Calculated properties

triclinic CuAlCOCl₄ (P1̄, #2), +0.5% uniaxial strain parallel to [100]; r²SCAN+D4 (remark: doubtful: the cell may not be fully relaxed); calculated minimum direct energy gap 4.084 eV
orthorhombic NaAgSe (Cmme, #67), in the NaAgS lattice; DD-RSH-CAM; calculated minimum direct energy gap 3.838 eV
trigonal InAlN₂ (P3m1, #156); GW (G0W0 from r²SCAN); calculated minimum direct energy gap 2.164 eV; vs experiment: Al0.5In0.5N (alloy, wurtzite, P63mc): optical gap = 2.56 eV (film, sputtered on sapphire, degenerate n-type 10^20-10^21 cm-3, Burstein-Moss shifted)
orthorhombic K₃RbBr₄ (Cmmm, #65); DD-RSH-CAM; calculated minimum direct energy gap 7.711 eV
tetragonal BeCdO₂ (P4̄m2, #115); DFT-PBEsol; calculated minimum direct energy gap 0.905 eV
SrCaAuSb (F-43m), +0.75% uniaxial strain along [100]; GW (G0W0 from HSE06); calculated minimum direct energy gap 0.734 eV
Cu2ZnSnSe4 (I-42m), -0.8% uniaxial strain along [110]; PBEsol+U (remark: doubtful: the gap is so narrow that the bands may be crossed or inverted); calculated minimum direct energy gap 0.072 eV; vs experiment: unstrained Cu2ZnSnSe4 (I-4): band gap = 1.0 eV
GeAs2Te4 (R-3m); HSEsol; calculated minimum direct energy gap 0.497 eV
tetragonal Rb₂NaInF₆ (I4/m, #87), ε_biax = +2.4% in the (110) plane; DFT-PBEsol; calculated minimum direct energy gap 5.351 eV
rhombohedral silver tantalate (R3̄, #148); hybrid DFT (HSE06); calculated minimum direct energy gap 3.995 eV
K2AlO2F (P-3m1), on the lattice of K2RhO2F; BEEF-vdW; calculated minimum direct energy gap 3.268 eV
tetragonal KCuO (I4/mmm, #139); HISS; calculated minimum direct energy gap 3.471 eV
tetragonal Mg₂CdZnO₄ (P4̄m2, #115); SCAN; calculated minimum direct energy gap 1.778 eV
orthorhombic HgZn₃SeTe₃ (Pmm2, #25), under +2.25% shear between [100] and [010]; hybrid DFT (HSE06); calculated minimum direct energy gap 1.212 eV; E_strain 0.659 meV per atom; tangential stress 0.325 GPa
tetragonal Na₂GeMoN₄ (I4̄, #82); DFT (r2SCAN); calculated minimum direct energy gap 2.296 eV
orthorhombic Li₃AlP₂ (Ibam, #72); r²SCAN+SOC; calculated minimum direct energy gap 2.183 eV; vs experiment: Li3AlP2 (orthorhombic, Cmce): band gap = 2.75 eV (approximate value)
monoclinic Sr₄ZnCdBi₄ (Cm, #8), ε_biax = +2.4% in the (001) plane; r²SCAN+rVV10; calculated minimum direct energy gap 0.333 eV
trigonal AlGa₃Sb₂As₂ (P3m1, #156), under 4 GPa pressure; hybrid DFT (HSE06); calculated minimum direct energy gap 0.412 eV
triclinic CF₅NS₂ (P1̄, #2), under 4 GPa pressure; rVV10; calculated minimum direct energy gap 2.543 eV
monoclinic Ag₂PbBr₄ (C2/m, #12); hybrid DFT (HSE06); calculated minimum direct energy gap 3.628 eV; hole effective mass m_h* harmonically averaged over directions 1.468 m_e
monoclinic Ba₂SnPbO₆ (C2/m, #12), +1% uniaxial strain parallel to [100]; TPSS; calculated minimum direct energy gap 0.520 eV
cubic Ba₂TlTaO₆ (Fm3̄m, #225), -0.8% uniaxial strain parallel to [001]; DFT (LDA); calculated minimum direct energy gap 2.731 eV
orthorhombic NaO₂Cl (Cmcm, #63); hybrid DFT (HSE06); calculated minimum direct energy gap 4.807 eV
orthorhombic SbNbO₄ (Cmc2₁, #36), ε_biax = -1.6% in the (001) plane; HSEsol; calculated minimum direct energy gap 3.501 eV; vs experiment: unstrained SbNbO4 (Pna21): band gap = 3.12 eV (powder)
K2NaInI4 (P2/m), +1.5% uniaxial strain along [010], other dimensions held; mBEEF; calculated minimum direct energy gap 3.541 eV
tetragonal LiKSO₄ (I4̄, #82); hybrid DFT (HSE06); calculated minimum direct energy gap 7.166 eV
LiNbO3-type zinc metatitanate (R3c, #161), ε_biax = -3% in the (0001) plane; DD-r²SCANH; calculated minimum direct energy gap 4.954 eV; vs experiment: unstrained ZnTiO3 (R-3): band gap = 3.06 eV
trigonal Hg₂Be₄S₃Se₃ (P3m1, #156); PBEsol+D3(BJ); calculated minimum direct energy gap 0.980 eV
LT-zirconium(IV) molybdate, ε_biax = -1.6% in the (001) plane; DFT (LDA); calculated minimum direct energy gap 3.252 eV
Sr3BAsO3 (P63/mmc), on the lattice of Ca3BAsO3; DFT (r2SCAN); calculated minimum direct energy gap 2.542 eV
tetragonal Li₇O₂I₃ (I4/mmm, #139), in the Li₇O₂Br₃ lattice; hybrid DFT (HSE06); calculated minimum direct energy gap 5.582 eV
Ca2Zn3S4Te (R3m); hybrid DFT (HSE06); calculated minimum direct energy gap 1.117 eV